Calculated properties

When ordered Ga0.5Al0.5P0.75As0.25 (P3m1) is calculated with LDA, the V/N is 20.4 Å3/atom.
We ran rVV10 on RbYS2 (rubidium yttrium sulfide) (R-3m) and found that its V/N is 27.5 Å3/atom. Experiment gives it a volume of 26.95 Å³/atom (302 K, diffraction).